## Ga2AlAsSb2 (space group P3m1)
r²SCAN results
B_0: 58 GPa

## SnZnSSe (space group P3m1, no. 156)
GGA-PBEsol results
B_0: 25 GPa

## CsCl-type RbF
GGA-PBE results
B_0: 29 GPa
expt.: RbF (cubic, Fm-3m): bulk modulus 27.3 GPa (single crystal, 295 K, from single-crystal elastic constants)

## rock-salt PbSe (space group Fm-3m)
r2SCAN+rVV10 results
B_0: 56 GPa
expt.: bulk modulus 54 GPa (cubic, from elastic constants)

## SrSbNO2 (space group I4/mcm, no. 140)
MACE-MPA-0 (machine-learned potential) results
B_0: 136 GPa

## HfSi3C4 (space group P3m1)
GFN1-xTB (tight binding) results
remark: doubtful: the cell is unstable against strain in DFT
B_0: 162 GPa

## CdKF3 (space group Pm-3m, no. 221), at the lattice parameters of KZnF3
PET-OMat-S (machine-learned potential) results
B_0: 154 GPa

## Zn3HgS3Se (space group P3m1, no. 156)
Stillinger-Weber (force field) results
B_0: 82 GPa

## Zn3Te2S (space group Cmc21, no. 36)
MACE-MPA-0+D3(BJ) (machine-learned potential) results
B_0: 56 GPa

## MnTe (space group Cmc21, no. 36)
GGA-PBEsol results
B_0: 41 GPa
expt.: MnTe (P63/mmc): bulk modulus 54 GPa

## AlGa4As5 (space group Cm, no. 8)
PET-OMat-S+D3(BJ) (machine-learned potential) results
B_0: 68 GPa

## CsLaCl4 (space group R-3m)
SevenNet-l3i5 (machine-learned potential) results
B_0: 19 GPa

## Te (space group Pm-3m, no. 221)
r2SCAN+D3(BJ) results
B_0: 57 GPa
expt.: Te (P3121): bulk modulus 23 GPa (298 K)

## ScBiO4 (space group I-4)
SevenNet-l3i5+D3(BJ) (machine-learned potential) results
B_0: 10 GPa

## ZrHf3O8 (space group P1, no. 1)
SevenNet-l3i5 (machine-learned potential) results
B_0: 191 GPa

## HfNb7N8 (space group Pmmm)
PET-OMAD-S (machine-learned potential) results
B_0: 311 GPa

## B1 LaSb
MACE-MPA-0 (machine-learned potential) results
B_0: 50 GPa
expt.: bulk modulus 71.5 GPa (powder, high-pressure X-ray diffraction)

## Ni5PtRuMn (space group Immm, no. 71)
PET-OMat-S (machine-learned potential) results
B_0: 185 GPa

## In2PAs (space group C2, no. 5)
GFN1-xTB (tight binding) results
B_0: 60 GPa

## SnGeSe2 (space group Pmc21)
rVV10 results
B_0: 29 GPa

## KTlBr2 (space group P-3m1)
MACE-MPA-0 (machine-learned potential) results
B_0: 20 GPa

## PbAl2BaO6 (space group P4/mmm, no. 123)
MACE-MPA-0 (machine-learned potential) results
B_0: 130 GPa

## SnSi4CGe4 (space group R3m, no. 160)
PET-MAD-S 1.6 (machine-learned potential) results
B_0: 80 GPa

## Al4P2AsSb (space group Cm)
GFN1-xTB (tight binding) results
B_0: 67 GPa

## Hg3CdI8 (space group P-42m, no. 111)
PET-OMat-S+D3(BJ) (machine-learned potential) results
B_0: 14 GPa

## L12 PtNi3
r²SCAN results
B_0: 224 GPa

## SnTiSe4 (space group P2/m, no. 10)
PBE+D3(BJ) results
B_0: 38 GPa

## B3AlAs2Bi2 (space group Cm, no. 8)
PET-OMat-S (machine-learned potential) results
B_0: 76 GPa

## SnGe (space group P63mc, no. 186)
GGA-PBE results
B_0: 45 GPa

## BiTe (space group P-3m1)
GFN1-xTB (tight binding) results
B_0: 72 GPa

## CoCuSnBi (space group P3m1)
PET-OMat-S (machine-learned potential) results
B_0: 81 GPa

## SnCdLi2S4 (space group I-42m, no. 121)
PBEsol+D3 results
B_0: 45 GPa